DFT results

| crystal | space group | system | method | remark | result | expt. |
|---|---|---|---|---|---|---|
| Mg3ZnS4 | R-3m | - | LDA | doubtful: it includes the strain energy of another functional's geometry | formation energy -1.3 eV/atom | - |
| orthorhombic VPt$_5$ | Cmmm, orthorhombic | - | LAK | doubtful: it includes the strain energy of another functional's geometry | formation energy -0.4 eV/atom | - |
| tetragonal ZnLaCoAl$_2$ | P4/mmm, tetragonal | - | SevenNet-l3i5 (machine-learned potential) | - | elastic constant C44 19.12 GPa; Poisson's ratio (Hill average) 0.307; longitudinal speed of sound in a polycrystal 4.844 km/s; transverse speed of sound in a polycrystal 2.557 km/s; elastic Debye temperature 319.3 K | - |
| orthorhombic TaPd$_2$ | Immm, orthorhombic | (001) biaxial strain, ε$_∥$ = +3.6%, ε$_⊥$ = 0 | optPBE-vdW | - | lowest optical phonon at the zone centre (negative if imaginary) 90.62 cm⁻¹ | - |
| monoclinic ordered Ga$_{0.25}$Al$_{0.75}$N | C2/m, monoclinic | biaxial ε$_∥$ = -3%, (001) plane | HSE06 | - | calculated smallest direct gap 5.516 eV | Ga0.25Al0.75N (alloy, wurtzite, P63mc): band gap = 5.25 eV (film, 300 K, deep-UV photoluminescence) |
| GaAlB3N5 | R3m | -0.75% biaxial strain in the (0001) plane | MS0 | - | energy relative to the unstrained cell 2.278 meV/atom; mean in-plane stress, positive in tension -5.038 GPa | - |
| monoclinic Sn$_2$PtSeS$_5$ | Cm, monoclinic | - | r²SCAN+rVV10 | - | volume 23 Å³/atom | - |
| orthorhombic Nb$_2$Pd | Fmmm, orthorhombic | (100) biaxial strain, ε$_∥$ = +1%, ε$_⊥$ = 0 | HSE12s | - | calculated band gap 0.0 eV | - |